With HSEsol, we obtain for monoclinic Ca4PrO(BO3)3 (Cm) (remark: 4f levels left out) a calculated min. direct gap of 6.02 eV. With PBE0, we obtain for Zn2P2S6 (C2/m) (on the r2SCAN+rVV10 structure) a calculated Eg of 3.87 eV. Experiment gives it a band gap of 3.4 eV. With r2SCANh, we obtain for alpha-WCl6 a calculated min. direct gap of 2.70 eV. With vdW-DF-cx, we obtain for melilite-type Ca2MgSi2O7 a calculated Eg of 4.60 eV. Experimentally, it has an optical gap of 7.0 eV (roughly, between 10 K and room temperature, from the excitation spectra of Eu²⁺).